{"formula": "Cu2MnTiS4", "sg": "Fmm2", "case": "on the lattice of Cu2MnZrS4", "xc": "PBEsol", "effective mass of electrons [m_e]": 0.76}
{"formula": "monoclinic C6H7NO3", "sg": "#11", "case": "at p = 6 GPa", "xc": "HSE06+D3(BJ)", "effective mass of electrons [m_e]": 2.40}
{"formula": "hexagonal TiS", "sg": "#187", "case": "biaxially strained by +0.8% in the (11-20) plane", "xc": "PBEsol", "average DOS within approximately ±0.2 eV of the Fermi level [states/eV per atom]": 0.181, "mean Fermi velocity ⟨vF⟩ [10⁵ m/s]": 2.144, "strain energy [meV per atom]": 1.834, "mean in-plane stress σ∥ (positive = tensile) [GPa]": 2.612}
{"formula": "monoclinic PbSi6CGe6", "sg": "#8", "xc": "PBEsol", "ΔEf [eV/atom]": 0.19}
{"formula": "rhombohedral KYCl2Br2", "sg": "#160", "xc": "HSE06@PBE", "calculated band-gap energy [eV]": 5.56}
{"formula": "Cd3MnS3Se", "sg": "Amm2", "case": "+2% biaxial strain in the (001) plane, other dimensions held", "xc": "MACE-MPA-0 (machine-learned potential)", "strain energy [meV per atom]": 6.190, "mean in-plane stress σ∥ (positive = tensile) [GPa]": 1.827}
{"formula": "MgZnSn2As4", "sg": "C2", "xc": "SevenNet-0 (machine-learned potential)", "atomic volume [Å³/atom]": 27.5}
{"formula": "orthorhombic HfPd6Al", "sg": "#65", "case": "P4/mmm configuration", "xc": "PBEsol", "average DOS within approximately ±0.4 eV of the Fermi level [states/eV per atom]": 0.478}
{"formula": "tetragonal Hf3Te2", "sg": "#139", "case": "biaxially strained by +2.4% in the (001) plane", "xc": "HSE06+D3(BJ)", "average DOS within approximately ±0.2 eV of the Fermi level [states/eV per atom]": 0.356, "strain energy [meV per atom]": 21.14, "mean in-plane stress σ∥ (positive = tensile) [GPa]": 5.743}
{"formula": "rutile (TiO2)", "measured": "volume 10.40 Å³/atom (diffraction)", "xc": "SevenNet-l3i5 (machine-learned potential)", "atomic volume [Å³/atom]": 10.7}
{"formula": "triclinic C20Cl14N4", "sg": "#2", "case": "at p = 3 GPa", "xc": "WC", "effective mass of electrons [m_e]": 1.88}
{"formula": "monoclinic SbSe2", "sg": "#12", "case": "biaxially strained by +2% in the (001) plane", "xc": "LDA", "mh* (harmonic average over directions) [m_e]": 0.195}
{"formula": "CaMgTi4O10", "sg": "Amm2", "case": "-1% uniaxial strain along [001]", "xc": "PBEsol", "mh* (harmonic average over directions) [m_e]": 2.295, "strain energy [meV per atom]": 0.425, "uniaxial stress σ (positive in tension) [GPa]": -0.985}
{"formula": "tetragonal MgAg2SiTe4", "sg": "#121", "case": "[110] axis strained by -1.5%, remaining dimensions unchanged", "xc": "N12", "effective mass of electrons [m_e]": 0.11}
{"formula": "monoclinic Ba2AcLaO4I2", "sg": "#6", "case": "Amm2 site ordering, fraction of unlike pairs = 71%", "xc": "r2SCAN", "atomic volume [Å³/atom]": 27.1}
{"formula": "orthorhombic SbPOCl8", "sg": "#62", "case": "at p = 1 GPa", "xc": "PET-OMat-S+D3(BJ) (machine-learned potential)", "remark": "without LO-TO splitting", "top zone-centre optical mode [cm-1]": 1092}
{"formula": "tetragonal Ti2FePtCo2Al2", "sg": "#115", "xc": "MS-B86bl", "net magnetic moment μ [μ_B/atom]": 0.25}
{"formula": "SrNi2P2", "sg": "I4/mmm", "case": "+1.2% biaxial strain in the (110) plane", "xc": "PBEsol+DMFT", "largest local d moment surviving at long times in the paramagnet [μB]": 0.054, "largest equal-time local magnetic moment of any d shell [μB]": 1.004, "quasiparticle mass renormalisation": 1.196}
{"formula": "tetragonal AgScSiSe4", "sg": "#82", "xc": "PET-OMAD-S (machine-learned potential)", "atomic volume [Å³/atom]": 24.8}
{"formula": "tetragonal VNb9", "sg": "#123", "xc": "MS-B86bl", "average DOS within approximately ±0.2 eV of the Fermi level [states/eV per atom]": 1.613}
{"formula": "NbVAu8Ag2", "sg": "P4/mmm", "xc": "PET-OMat-S (machine-learned potential)", "c44 [GPa]": 36.58, "ν_VRH": 0.397, "longitudinal sound velocity vl (polycrystalline) [km/s]": 3.236, "aggregate shear-wave velocity VS [km/s]": 1.339, "θD from the mean sound velocity [K]": 173.7}
{"formula": "hexagonal CaHOBr", "sg": "#186", "xc": "optB88-vdW", "calculated direct band gap [eV]": 4.576}
{"formula": "monoclinic ZrMoWO8", "sg": "#8", "xc": "MS1", "calculated band-gap energy [eV]": 3.17}
{"formula": "monoclinic RhZn2Ga", "sg": "#11", "case": "biaxially strained by +1% in the (001) plane", "xc": "PET-MAD-S 1.6 (machine-learned potential)", "strain energy [meV per atom]": 1.948, "mean in-plane stress σ∥ (positive = tensile) [GPa]": 2.211}
{"formula": "Mg3STe2", "sg": "Imm2", "xc": "r2SCAN", "ρ_calc [g/cc]": 3.377, "nearest-neighbor distance averaged over all atoms [Å]": 2.573, "a-axis length [Å]": 4.374, "b-axis lattice constant [Å]": 13.18, "c lattice constant [Å]": 6.146, "mean distance d_avg of the 4 nearest atoms from the Mg site [Å]": 2.684}
{"formula": "trigonal Al3Co4Ag", "sg": "#156", "xc": "r2SCAN", "net magnetic moment μ [μ_B/atom]": 0.79}
{"formula": "orthorhombic CrBrI2", "sg": "#63", "xc": "HSE06", "remark": "not the ground state", "maximum local spin moment [μB]": 3.135}
{"formula": "tetragonal Au5PbGe", "sg": "#123", "xc": "r2SCAN", "atomic volume [Å³/atom]": 19.9}
{"formula": "tetragonal BaPtSi3", "sg": "#107", "case": "biaxially strained by -3% in the (001) plane", "measured": "unstrained BaPtSi3 (I4mm): a = 4.409 Å (X-ray powder diffraction)", "xc": "r2SCAN", "a-axis length [Å]": 4.289, "c lattice constant [Å]": 10.32, "ρ_calc [g/cc]": 7.290, "nearest-neighbor distance averaged over all atoms [Å]": 2.613, "shortest center-to-vertex distance in the Pt coordination polyhedron [Å]": 2.425, "distance from Pt to its farthest first-shell neighbor [Å]": 2.620}
{"formula": "HgZn3STe3", "sg": "R3m", "case": "+1.5% biaxial strain in the (0001) plane, other dimensions held", "xc": "HSE06", "calculated band-gap energy [eV]": 0.58}
{"formula": "Sr8SnPbO12", "sg": "R-3", "xc": "SCAN+rVV10", "onset of the high-absorption region (α ≥ 10/μm) [eV]": 3.452, "reflectance at 589 nm [%]": 12.02, "RI at 589 nm": 2.061, "absorption index k at 589 nm": 0.000, "RI at 193 nm": 2.029, "absorption index k at 193 nm": 0.952}
{"formula": "hexagonal W2MoSe6", "sg": "#187", "case": "at p = 1 GPa", "xc": "GFN1-xTB (tight binding)", "effective mass of electrons [m_e]": 0.82}